revM11 run on Rb2BaZn2S4 (space group C2/m) finished: calculated min. direct gap = 7.504 eV
DFT (LDA) run on cubic perovskite PbSnO3 (space group Pm-3m) finished: volume per atom = 13.4 Å3/atom; vs expt.: PbSnO3 (Fd-3m): volume 15.39 Å³/atom (diffraction)